Simulation summary

stannite-type copper zinc germanium selenide by r²SCANh => theoretical bandgap energy 0.75 eV [experiment: Cu2ZnGeSe4 (tetragonal): band gap 1.63 eV]
TiAu2 in I4/mmm by HSE06+D3 (remark: in its own antiferromagnetic order) => magnetic moment per atom 0.00 μB/atom
tetragonal Rh2 Sn1 Ti1 in I4/mmm by DFT (r2SCAN) => V/N 15.6 Å³ per atom
L10 NbIr by optB86b-vdW => incompressibility 273 GPa [experiment: bulk modulus 301 GPa (CuAu type)]
rhombohedral C2 Ca1 K2 O6 in R-3m by r²SCAN, Reuss's bound, as under hydrostatic pressure => incompressibility 48 GPa [experiment: bulk modulus 46.9 GPa (single crystal, 295 K, single-crystal and powder synchrotron XRD in a diamond anvil cell)]
orthorhombic La2 S5 Zr1 in Pnma by HSE06+D3 => theoretical min. direct gap 1.83 eV
monoclinic tungsten dioxide by AM05 => a-axis lattice constant 5.566 Å, b lattice parameter 4.896 Å, c lattice constant 5.654 Å, interaxial angle β 120.95 ° [experiment: a = 4.86, c = 2.77 Å (distorted rutile, rutile-type subcell of distorted structure, on the paper's own axes)]
rock-salt LaN in Fm-3m by revPBE+D3 => a-axis lattice constant 5.262 Å [experiment: a = 5.3 Å (NaCl type)]
NaBH4 in P42/nmc by DFT (r2SCAN) => theoretical min. direct gap 6.89 eV
tetragonal Al1 Ge1 Na1 in P4/nmm by r²SCAN+rVV10 => enthalpy of formation -0.26 eV atom⁻¹
tetragonal KBH₄ (potassium borohydride) in P4₂/nmc by DFT-PBE => V/N 12.5 Å³ per atom [experiment: volume 12.01 Å³/atom (diffraction)]
cubic nickel oxide by DFT (LDA) (remark: of the electrons alone, at long wavelengths) => optical refractive index 6.16, double refraction 0.000 [experiment: refractive index 2.37 (at 670.8 nm), size of the birefringence 0.003 (at 590 nm, thin layer, single antiferromagnetic domain below Néel temperature, optic axis [111], approximate)]
Co2TiSi in Fm-3m by OFR2 => a-axis lattice constant 5.697 Å [experiment: a = 5.743 Å]
niobium iron antimonide half-Heusler by DFT (LDA) => magnetic moment per atom 0.00 μB/atom
PbCrO4 in P21/c by B3LYP => a-axis lattice constant 6.986 Å, b lattice parameter 7.717 Å, c lattice constant 8.837 Å, interaxial angle β 126.62 ° [experiment: b = 7.406 Å (4.5 K, time-of-flight neutron powder diffraction, on the paper's own axes)]
EuBiW2O9 in Pnma by DFT (r2SCAN) => magnetic moment per atom 0.46 μB/atom
L12 ScAl3 in Pm-3m by BLYP => V/N 17.9 Å³ per atom
orthorhombic Cs2 Ge3 Mg1 Se8 in P2₁2₁2₁, lattice parameters and atomic positions from r2SCAN+rVV10 by TASK => theoretical min. direct gap 2.51 eV [experiment: band gap 2.04 eV (orthorhombic)]
monoclinic O12 Rb2 Se4 Zn3 in P2₁/c by B3LYP => enthalpy of formation -1.31 eV atom⁻¹
chalcopyrite cadmium silicon phosphide by DFT (r2SCAN) => C44 58.4 GPa, C66 54.5 GPa
GaAs (gallium arsenide) by DFT-PBE => incompressibility 61 GPa [experiment: bulk modulus 75.5 GPa]
monoclinic Co1 Li3 Mn1 Ni1 O6 in C2 by BLYP => V/N 8.8 Å³ per atom
wolframite nickel tungstate, structure optimized with r2SCAN+U by G0W0@r²SCAN+U => theoretical min. direct gap 4.27 eV [experiment: NiWO4 (P2/c): smallest direct gap 3.0 eV (nanostructure, UV-Vis-NIR absorbance)]
spinel zinc gallate in Fd-3m, at the r2SCAN geometry by HLE17 => theoretical bandgap energy 3.68 eV